orthorhombic GaAlSe3 in Pnma | r²SCAN+rVV10 | calculated density 4.64 g/cm3 | decomposition energy ΔEd (compound minus competing phases) 4 meV/atom | cohesive energy per atom 3.82 eV per atom
InAs in P42/mnm | r2SCAN | calculated density 5.24 g/cm3 | decomposition energy ΔEd (compound minus competing phases) 70 meV/atom | cohesive energy per atom 2.95 eV per atom [expt.: InAs (F-43m): cohesive energy = 3.08 eV per atom (with the zero-point energy taken out); InAs (sphalerite, F-43m): density = 5.66 g/cm³]
monoclinic AgV2O6 in C2/c | r²SCAN+U | calculated density 3.85 g/cm3 | decomposition energy ΔEd (compound minus competing phases) 32 meV/atom
Ta3C in P63/mmc | r2SCAN | calculated density 15.23 g/cm3 | decomposition energy ΔEd (compound minus competing phases) 165 meV/atom | cohesive energy per atom 8.23 eV per atom | total density of states (TDOS) at EF 0.87 per eV per atom
GaAl3O6 in R3 | r2SCAN | calculated density 4.67 g/cm3 | decomposition energy ΔEd (compound minus competing phases) 10 meV/atom | cohesive energy per atom 6.05 eV per atom
monoclinic Cs20IrAs3S16F8 in Cm | r2SCAN | calculated density 3.55 g/cm3 | decomposition energy ΔEd (compound minus competing phases) 76 meV/atom | cohesive energy per atom 3.33 eV per atom
tetragonal SrLaCuO4 in I4mm | r2SCAN | calculated density 6.41 g/cm3 | cohesive energy per atom 5.50 eV per atom
hexagonal PdReN2 in P-6m2 | r2SCAN | calculated density 11.96 g/cm3 | decomposition energy ΔEd (compound minus competing phases) -122 meV/atom | cohesive energy per atom 5.47 eV per atom | total density of states (TDOS) at EF 0.19 per eV per atom
Ba5LaTh25P32 in P3m1 | r2SCAN | calculated density 7.49 g/cm3 | decomposition energy ΔEd (compound minus competing phases) 35 meV/atom | cohesive energy per atom 5.95 eV per atom | total density of states (TDOS) at EF 0.44 per eV per atom
NaIr5P3 in P4/nmm | r2SCAN | calculated density 12.95 g/cm3 | decomposition energy ΔEd (compound minus competing phases) 48 meV/atom | cohesive energy per atom 5.72 eV per atom | total density of states (TDOS) at EF 0.26 per eV per atom
trigonal Sc2Ru3RhAl4 in P3m1 | r2SCAN | calculated density 6.02 g/cm3 | decomposition energy ΔEd (compound minus competing phases) 290 meV/atom | cohesive energy per atom 5.20 eV per atom | total density of states (TDOS) at EF 0.44 per eV per atom
K2ZnH4 in Pnma | r2SCAN | calculated density 2.16 g/cm3 | decomposition energy ΔEd (compound minus competing phases) -51 meV/atom | cohesive energy per atom 2.11 eV per atom
tetragonal CsPt4Cd2In5 in P4/nmm | r²SCAN+rVV10 | calculated density 10.11 g/cm3 | cohesive energy per atom 3.88 eV per atom | total density of states (TDOS) at EF 0.30 per eV per atom
rhombohedral Zr2Fe3Ni in R-3m | r2SCAN | calculated density 7.80 g/cm3 | decomposition energy ΔEd (compound minus competing phases) 50 meV/atom | cohesive energy per atom 5.22 eV per atom | total density of states (TDOS) at EF 0.65 per eV per atom
triclinic Sn2W8Se13S16 in P-1 | r²SCAN+rVV10 | calculated density 6.19 g/cm3 | decomposition energy ΔEd (compound minus competing phases) 42 meV/atom | cohesive energy per atom 4.65 eV per atom
orthorhombic PbZrO3 in Pbam | r2SCAN | calculated density 8.00 g/cm3 | decomposition energy ΔEd (compound minus competing phases) 34 meV/atom | cohesive energy per atom 6.12 eV per atom [expt.: density = 8.3 g/cm³]
rhombohedral Ca6Ni16Si7 in R3m | r2SCAN | calculated density 5.49 g/cm3 | decomposition energy ΔEd (compound minus competing phases) 65 meV/atom | cohesive energy per atom 4.58 eV per atom | total density of states (TDOS) at EF 0.51 per eV per atom
CaIrSn2 in Cmcm | rev-vdW-DF2 | calculated density 7.92 g/cm3 | decomposition energy ΔEd (compound minus competing phases) 111 meV/atom | total density of states (TDOS) at EF 0.52 per eV per atom
rhombohedral CoHf4(AsO4)6 in R-3 | r²SCAN+U | calculated density 5.04 g/cm3 | decomposition energy ΔEd (compound minus competing phases) 18 meV/atom
Cs2HfI4Br2 in P42/mnm | r²SCAN+rVV10 | calculated density 5.05 g/cm3 | decomposition energy ΔEd (compound minus competing phases) 7 meV/atom | cohesive energy per atom 3.50 eV per atom
hexagonal Ba2La3Pd9P7 in P-6 | r²SCAN+rVV10 | calculated density 7.74 g/cm3 | decomposition energy ΔEd (compound minus competing phases) 123 meV/atom | cohesive energy per atom 4.90 eV per atom | total density of states (TDOS) at EF 0.43 per eV per atom
rhombohedral Mn2Co8Ir10B in R-3m | r2SCAN | calculated density 15.41 g/cm3 | decomposition energy ΔEd (compound minus competing phases) 85 meV/atom | cohesive energy per atom 5.84 eV per atom | total density of states (TDOS) at EF 0.63 per eV per atom
Li5Ni3N3 in P-62m | r2SCAN | calculated density 3.36 g/cm3 | cohesive energy per atom 3.70 eV per atom | total density of states (TDOS) at EF 0.303 per eV per atom
monoclinic KNa2SbO4 in P2/c | PBEsol | calculated density 4.20 g/cm3 | decomposition energy ΔEd (compound minus competing phases) -3 meV/atom
orthorhombic Cm3TaO7 in C2221 | r2SCAN | calculated density 10.80 g/cm3 | decomposition energy ΔEd (compound minus competing phases) -27 meV/atom | cohesive energy per atom 7.05 eV per atom
HgTiO3 in R3c | r2SCAN | calculated density 8.54 g/cm3 | decomposition energy ΔEd (compound minus competing phases) 70 meV/atom | cohesive energy per atom 4.82 eV per atom
trigonal Bi2Zn2Sb4Te4Se2S5 in P-3m1 | r²SCAN+rVV10 | calculated density 5.97 g/cm3 | cohesive energy per atom 3.03 eV per atom
orthorhombic Mn2FeRh4Sn in Pmmn | r2SCAN | calculated density 9.95 g/cm3 | decomposition energy ΔEd (compound minus competing phases) 0 meV/atom | cohesive energy per atom 5.00 eV per atom | total density of states (TDOS) at EF 0.10 per eV per atom
monoclinic Ca2Ti3O8 in C2/m | r2SCAN | calculated density 3.66 g/cm3 | decomposition energy ΔEd (compound minus competing phases) 9 meV/atom | cohesive energy per atom 6.56 eV per atom
tetragonal CaScHf2ON3 in P4/nmm | r2SCAN | calculated density 8.69 g/cm3 | decomposition energy ΔEd (compound minus competing phases) 50 meV/atom | cohesive energy per atom 6.79 eV per atom | total density of states (TDOS) at EF 0.17 per eV per atom
Ti2MnFe in Fm-3m, no spin | r2SCAN | calculated density 6.70 g/cm3 | cohesive energy per atom 4.45 eV per atom | total density of states (TDOS) at EF 1.08 per eV per atom
orthorhombic CaY2O4 in Pnma | r2SCAN | calculated density 4.85 g/cm3 | decomposition energy ΔEd (compound minus competing phases) 61 meV/atom | cohesive energy per atom 6.71 eV per atom